First-principles data

TiV3O9 (C2/m)
functional: r²SCAN+U
volume: 11.9 Å³/atom

ScRh4In3 (I4/mmm)
functional: r²SCAN
volume: 16.4 Å³/atom

Nb3B4 (Immm)
functional: GGA-PBEsol
volume: 10.3 Å³/atom
lab value: volume 10.97 Å³/atom (diffraction)

Cu16Mg7Sn8ReTe32 (I-42m)
functional: r²SCAN+rVV10
volume: 29.4 Å³/atom

Ca23ZnTi4O32 (Cmmm)
functional: PBE0
volume: 13.8 Å³/atom

LiCaN (Pnma)
functional: HSE
volume: 14.1 Å³/atom

BiO2 (C2/c)
functional: optB86b-vdW
volume: 14.3 Å³/atom
lab value: volume 13.98 Å³/atom (diffraction)

lacunar spinel GaNb4S8
functional: r²SCAN
volume: 19.4 Å³/atom
lab value: volume 19.15 Å³/atom (50 K, diffraction)

TmPd5Si (P4/mmm)
functional: r²SCAN
volume: 16.0 Å³/atom

CrOF (Pmmn)
functional: r²SCAN
volume: 11.1 Å³/atom

Pt2SnSb2Te (P21)
functional: r²SCAN
volume: 23.2 Å³/atom

Ti3GaH (Pm-3m)
functional: r²SCAN
volume: 13.1 Å³/atom

Ca2OsAl3 (P63/mmc)
functional: r²SCAN
volume: 19.8 Å³/atom

Y7Cu16NbO32 (C2)
functional: r²SCAN+U
volume: 10.7 Å³/atom

Mn3Ni5 (Cmmm)
functional: r²SCAN
volume: 11.5 Å³/atom

MnSi2 (P4/mmm)
functional: OFR2
volume: 12.8 Å³/atom

CaScO2Cl (C2/m)
functional: r²SCAN
volume: 17.3 Å³/atom

Li2SrSnTe4 (I-42m)
functional: HSE06+D3
volume: 29.5 Å³/atom

RbNa5As2 (Immm)
functional: r²SCAN+rVV10
volume: 31.5 Å³/atom

Pd2Ag4Zn (I4/mmm)
functional: r²SCAN
volume: 16.0 Å³/atom

Er2Ni12Ge7 (P-6)
functional: r²SCAN
volume: 13.4 Å³/atom

Nb12Ga3Ge (Pmmm)
functional: r²SCAN
volume: 17.2 Å³/atom

α-NdB3O6
functional: r²SCAN
volume: 10.2 Å³/atom
lab value: volume 10.36 Å³/atom (diffraction)

Mg3SeS2 (Cc)
functional: HSE
volume: 23.9 Å³/atom

Y3ONS2 (C2/m)
functional: HSE
volume: 19.3 Å³/atom

CaIrIn (Pnma)
functional: r²SCAN
volume: 21.8 Å³/atom

double perovskite Sr2EuSbO6
functional: r²SCAN
volume: 14.4 Å³/atom

Pb2SiO6 (C2/c)
functional: r²SCAN
volume: 13.1 Å³/atom

LaGaTeO6 (P-31c)
functional: r²SCAN+rVV10
volume: 13.3 Å³/atom

LaUO4 (R-3m)
functional: r²SCAN
volume: 14.0 Å³/atom

AgMg2GaS4 (I-42m)
functional: HSE
volume: 22.2 Å³/atom

ThNF (R-3m)
functional: r²SCAN
volume: 15.7 Å³/atom